First-principles data

HSE predicts that Lu2Si2O7 in C2/m has a computed direct gap Eg^dir of 6.49 eV. In experiments on it, the optical gap is 7.15 eV (10 K, exciton peak in synchrotron VUV luminescence excitation).

HSEsol predicts that orthorhombic Zn17Cd18BaSe36 in No. 42 has a computed direct gap Eg^dir of 1.78 eV, a volumetric mass density of 5.54 g cm⁻³ and a formation energy with respect to competing phases of 32 meV/atom.

HSE predicts that chalcopyrite CuBS2 has a computed direct gap Eg^dir of 2.76 eV. In the lab, CuBS2 (I-42d) shows an optical gap of 3.61 eV (at an unstated temperature, by diffuse reflectance, on a powder).

r²SCAN+U predicts that cubic PtNi6O8 in No. 225 has a computed direct gap Eg^dir of 3.01 eV.

r²SCAN+rVV10 gives V4W5Mo3O34 in P1 a computed direct gap Eg^dir of 1.28 eV.

r²SCAN+U+rVV10 gives monoclinic Ti5Cu2O12 in No. 14 a computed direct gap Eg^dir of 1.93 eV.

r²SCAN+rVV10 predicts that Cs2Rb2PdTe2Cl2 in Cmcm has a computed direct gap Eg^dir of 1.44 eV.

HSE predicts that Bi2SiS4 in Ccce has a computed direct gap Eg^dir of 1.41 eV and a computed electronic band gap Eg with SOC included of 1.12 eV.

HSE gives tetragonal Zn3CdTe4 in No. 121 a computed direct gap Eg^dir of 2.06 eV and a computed electronic band gap Eg with SOC included of 1.76 eV.

r²SCAN+U predicts that Ni5OF8 in C2/m has a computed direct gap Eg^dir of 4.56 eV.

HSE gives orthorhombic In2ONF in No. 73 a computed direct gap Eg^dir of 1.57 eV and a computed electronic band gap Eg with SOC included of 1.57 eV.

HSE predicts that Al4B6O15 in P21 has a computed direct gap Eg^dir of 6.91 eV.

HSE06+D3 gives Cs4Ca3As2S2 in Cccm a computed direct gap Eg^dir of 2.78 eV, a computed electronic band gap Eg with SOC included of 2.68 eV, a volumetric mass density of 3.71 g cm⁻³ and a formation energy with respect to competing phases of 75 meV/atom.

r²SCAN predicts that SnGeO3 in R-3 has a computed direct gap Eg^dir of 3.47 eV.

HSE predicts that wurtzite GaAs has a computed direct gap Eg^dir of 1.35 eV and a computed electronic band gap Eg with SOC included of 1.23 eV. In experiments on GaAs (zincblende, F-43m), the band gap is 1.42 eV (300 K, spectroscopic ellipsometry) and the band gap is 1.5 eV.

HSEsol gives alpha-GaO2H a computed direct gap Eg^dir of 5.65 eV, a computed electronic band gap Eg with SOC included of 5.65 eV, a volumetric mass density of 5.35 g cm⁻³ and a formation energy with respect to competing phases of -17 meV/atom. In experiments on GaO2H (Pnma), the density is 5.2 g/cm³ (orthorhombic). In experiments on GaO2H (Pnma), the band gap is 4.9 eV (nanostructure, UV-vis absorption). In experiments on GaO2H (α, Pnma), the optical gap is 5.27 eV (direct allowed transition, sol-gel dip-coated film on quartz, UV-VIS absorption).

HSE predicts that tetragonal NiRaC2 in No. 91 has a computed direct gap Eg^dir of 0.60 eV.

HSE gives triclinic Ti3Cu2O7 in No. 2 a computed direct gap Eg^dir of 2.32 eV.

HSE predicts that cubic Hg3Ca3Sb4 in No. 220 has a computed direct gap Eg^dir of 0.90 eV and a computed electronic band gap Eg with SOC included of 0.49 eV.

HSE predicts that half-Heusler ZnLiAs has a computed direct gap Eg^dir of 1.59 eV and a computed electronic band gap Eg with SOC included of 1.49 eV. When it is measured, the band gap is 1.51 eV (300 K, optical absorption edge).

HSE gives orthorhombic La2SiO5 in No. 36 a computed direct gap Eg^dir of 5.38 eV.

HSE predicts that triclinic MoSeCl in No. 2 has a computed direct gap Eg^dir of 1.50 eV and a computed electronic band gap Eg with SOC included of 1.44 eV.

HSE gives tetragonal Na2HI in No. 129 a computed direct gap Eg^dir of 5.12 eV and a computed electronic band gap Eg with SOC included of 4.89 eV.

HSE predicts that tetragonal NiGeTeO6 in No. 102 has a computed direct gap Eg^dir of 2.86 eV, a volumetric mass density of 6.42 g cm⁻³ and a formation energy with respect to competing phases of -5 meV/atom.

HSE predicts that BaTiSiO5 in P21/c has a computed direct gap Eg^dir of 5.27 eV, a computed electronic band gap Eg with SOC included of 5.26 eV, a volumetric mass density of 4.15 g cm⁻³ and a formation energy with respect to competing phases of 33 meV/atom.

HSE predicts that rhombohedral ScK2SbSe4 in No. 166 has a computed direct gap Eg^dir of 2.04 eV.

HSE gives monoclinic AlHg2Br5 in No. 4 a computed direct gap Eg^dir of 3.57 eV and a computed electronic band gap Eg with SOC included of 3.51 eV.

r²SCANh predicts that hexagonal LuB3C3 in No. 189 has a computed direct gap Eg^dir of 1.52 eV, a computed electronic band gap Eg with SOC included of 0.89 eV, a volumetric mass density of 5.29 g cm⁻³ and a formation energy with respect to competing phases of 38 meV/atom.

HSE gives monoclinic In2RbCsF6 in No. 7 a computed direct gap Eg^dir of 4.77 eV and a computed electronic band gap Eg with SOC included of 4.70 eV.

HSE predicts that rhombohedral Ba3As2Se6 in No. 161 has a computed direct gap Eg^dir of 2.75 eV and a computed electronic band gap Eg with SOC included of 2.64 eV.

r²SCAN+rVV10 predicts that Ta2O5 in Cmmm has a computed direct gap Eg^dir of 3.15 eV. In experiments on Ta2O5 (Amm2), the band gap is 4.0 eV (powder, diffuse reflectance).

HSEsol gives cubic Bi4Ca12Na3Se3Br9 in No. 223 a computed direct gap Eg^dir of 2.23 eV, a volumetric mass density of 4.21 g cm⁻³ and a formation energy with respect to competing phases of 41 meV/atom.